Computed values

orthorhombic InGaPSb (Pmm2, no. 25), biaxially strained by -1.6% in the (010) plane | PBEsol | longest distance from Sb to its first shell of neighbours: 2.739 Å | strain normal to the (010) plane: 1.090 %
Co2PtNi2 (R3m) | EAM (force field) (remark: without LO-TO splitting) | highest zone-center phonon frequency: 301 cm⁻¹
monoclinic Au₃AgSn₄ (P2/m, no. 10) | PBEsol (remark: doubtful: it includes the strain energy of another functional's geometry) | formation energy: -0.1 eV per atom
GaAlP2 (P-4m2), +0.75% uniaxial strain along [001] | PBEsol | energy relative to the unstrained cell: 0.306 meV/atom | uniaxial stress, positive in tension: 0.692 GPa
orthorhombic AuGaSSe (I2₁2₁2₁, no. 24) | SevenNet-0 (machine-learned potential) (remark: doubtful: it relaxed to a cell whose proportions differ from the given one's by over 8%) | shear modulus (Hill average): 14.21 GPa | Young's modulus (Hill average): 39.10 GPa | Poisson's ratio (Hill average): 0.376 | longitudinal speed of sound in a polycrystal: 3.256 km/s | transverse speed of sound in a polycrystal: 1.450 km/s | elastic Debye temperature: 170.8 K
TiTaMo4 (P2/m), +0.75% biaxial strain in the (001) plane | LDA | density of states within about 0.2 eV of the Fermi level: 0.713 states/eV per atom | energy relative to the unstrained cell: 1.968 meV/atom | mean in-plane stress, positive in tension: 2.668 GPa
trigonal GeSi₇C₇Sn (P3m1, no. 156), ε_[0001] = -1%, uniaxial | r²SCAN | density of states within about 0.4 eV of the Fermi level: 0.119 states/eV per atom
trigonal PbSn₂C₃ (P3m1, no. 156) | PBEsol (remark: doubtful) | elastic constant C44: 66.89 GPa | Poisson's ratio (Hill average): 0.234 | longitudinal speed of sound in a polycrystal: 5.221 km/s | transverse speed of sound in a polycrystal: 3.075 km/s | elastic Debye temperature: 397.0 K
hexagonal NbW₃Se₈ (P-6m2, no. 187), biaxially strained by +1% in the (0001) plane | GFN1-xTB (tight binding) | volume: 19 Å³ per atom
trigonal Mo₂SSe₂Te (P-3m1, no. 164) | PBE+D3(BJ) | volume: 20 Å³ per atom
diantimony triselenide (Sb₂Se₃), two-dimensional structure | r²SCAN+D3(BJ) | ionization potential: 5.4 eV
beta-trisilicon tetranitride, ε_[11-20] = +3%, uniaxial | GFN1-xTB (tight binding) | volume: 11 Å³ per atom [measured: unstrained Si3N4 (P63/m): volume = 10.39 Å³/atom (200 K, diffraction)]